Computed values

- Al$_2$PAs [Pca2$_1$, #29], $\mathrm{Ge_{As}}$ center, 1/8 substitution: r²SCAN lattice constant a 6.845 Å, lattice constant b 6.867 Å, lattice constant c 6.806 Å, mean distance from the doped site to its 4 nearest neighbours 2.489 Å, change in volume per atom -0.096 %
- delta-WN [P-6m2]: r²SCAN lattice constant a 2.854 Å, lattice constant c 2.888 Å [measured: a = 2.893, c = 2.826 Å (delta, hexagonal)]
- Ti$_4$Al$_3$ [Cmmm, #65]: r²SCAN lattice constant a 5.149 Å, lattice constant b 8.912 Å, lattice constant c 4.933 Å
- CsGdMnSe$_3$ [Cmcm, #63], $\mathrm{I_{Se}}$ center (next to 2 Mn), 1/18 substitution: PBEsol (remark: not the ground state) lattice constant a 4.175 Å, lattice constant b 15.91 Å, lattice constant c 11.06 Å, mean distance from the doped site to its 2 nearest neighbours 2.832 Å, change in volume per atom 1.498 %
- Ga4VO8 [C2/m], Sn substituting for Ga (4-fold site), 1 in 8: r²SCAN lattice constant a 12.25 Å, lattice constant b 3.067 Å, lattice constant c 9.557 Å, mean distance from the doped site to its 4 nearest neighbours 1.945 Å, change in volume per atom 3.167 %
- monoclinic Ga₂BP₃ [Cm, no. 8], zinc at the boron position, 1 of 6 replaced: r²SCAN lattice constant a 6.357 Å, lattice constant b 10.99 Å, lattice constant c 6.393 Å, mean distance from the doped site to its 4 nearest neighbours 2.330 Å, change in volume per atom 2.460 %
- silver chloride [R3m, #160], $\mathrm{Br_{Cl}}$ center (site 2 of 3), 1/12 substitution: r²SCAN (remark: doubtful) lattice constant a 4.298 Å, lattice constant c 30.48 Å, change in volume per atom 1.034 %
- CuAuSn [I4/mmm, #139], $\mathrm{Pd_{Cu}}$ center, 1/10 substitution: r²SCAN lattice constant a 4.118 Å, lattice constant c 12.87 Å, mean distance from the doped site to its 12 nearest neighbours 2.842 Å, change in volume per atom 0.526 %
- MgLaZnIn2 [I-4m2]: r²SCAN lattice constant a 4.531 Å, lattice constant c 12.05 Å, density 6.149 g/cm³, mean distance to the nearest neighbour 2.925 Å, shortest distance between two atoms 2.777 Å
- LaMnO3 [Pnma]: r²SCAN lattice constant a 5.512 Å, lattice constant b 7.888 Å, lattice constant c 5.527 Å [measured: a = 5.747, b = 7.693, c = 5.537 Å (298 K, diffraction, on the paper's own axes)]
- YSc3C2S2 [P3m1], As substituting for S (next to 3 Sc and 3 Y), 12.5% As: r²SCAN lattice constant a 3.518 Å, lattice constant c 12.26 Å, mean distance from the doped site to its 6 nearest neighbours 2.772 Å, change in volume per atom 0.791 %
- KB$_3$S$_5$ [P1, #1]: r²SCAN lattice constant a 5.478 Å, lattice constant b 6.068 Å, lattice constant c 6.216 Å
- Ta$_5$Co [Cmmm, #65]: r²SCAN lattice constant a 4.606 Å, lattice constant b 13.33 Å, lattice constant c 3.258 Å, density 15.99 g/cm³, mean distance to the nearest neighbour 2.711 Å, shortest distance between two atoms 2.673 Å
- LiPtPd$_2$ [Cmmm, #65]: r²SCAN lattice constant a 5.466 Å, lattice constant b 5.472 Å, lattice constant c 3.803 Å, density 12.12 g/cm³, mean distance to the nearest neighbour 2.712 Å, mean distance from Li to its 12 nearest neighbours 2.719 Å
- CaPtZnAl$_2$ [I4mm, #107], $\mathrm{Mg_{Zn}}$ center, 1/9 substitution: r²SCAN lattice constant a 4.176 Å, lattice constant c 11.06 Å, mean distance from the doped site to its 5 nearest neighbours 2.770 Å, change in volume per atom 1.151 %
- W5Mo7 [C2/m]: r²SCAN lattice constant a 13.37 Å, lattice constant b 3.153 Å, lattice constant c 8.956 Å
- MgCd$_4$Zn$_3$S$_8$ [Pm, #6]: r²SCAN lattice constant a 5.644 Å, lattice constant b 3.986 Å, lattice constant c 16.16 Å
- α-SrSiO3 [C2/c], Y substituting for Sr (site 1 of 2), 1 in 6: r²SCAN lattice constant a 12.16 Å, lattice constant b 7.206 Å, lattice constant c 10.80 Å, mean distance from the doped site to its 8 nearest neighbours 2.474 Å, change in volume per atom -1.449 %
- BaSrTiSe$_4$ [P2$_1$/m, #11], $\mathrm{Zr_{Ti}}$ center, 1/4 substitution: r²SCAN lattice constant a 7.194 Å, lattice constant b 7.118 Å, lattice constant c 8.970 Å, mean distance from the doped site to its 4 nearest neighbours 2.505 Å, change in volume per atom 1.713 %
- Y$_5$ScAl$_4$ [P4/mmm, #123]: r²SCAN lattice constant a 3.619 Å, lattice constant c 18.76 Å, density 4.037 g/cm³, mean distance to the nearest neighbour 3.148 Å, shortest distance between two atoms 3.121 Å
- Cu$_3$Nb$_2$O$_8$ [P$\bar{1}$, #2], $\mathrm{As_{Nb}}$ center, 1/4 substitution: PBEsol (remark: not the ground state) lattice constant a 5.120 Å, lattice constant b 5.375 Å, lattice constant c 5.973 Å, mean distance from the doped site to its 6 nearest neighbours 1.893 Å, change in volume per atom -2.256 %
- W$_2$S$_3$Se [Imm2, #44]: r2SCAN+D3(BJ) lattice constant a 3.199 Å, lattice constant b 25.23 Å, lattice constant c 5.537 Å
- ZrTa5Al2C4 [P-3m1]: r²SCAN lattice constant a 3.124 Å, lattice constant c 19.24 Å
- Pd$_5$Ni$_2$ [I4/mmm, #139]: PBEsol lattice constant a 2.696 Å, lattice constant c 25.87 Å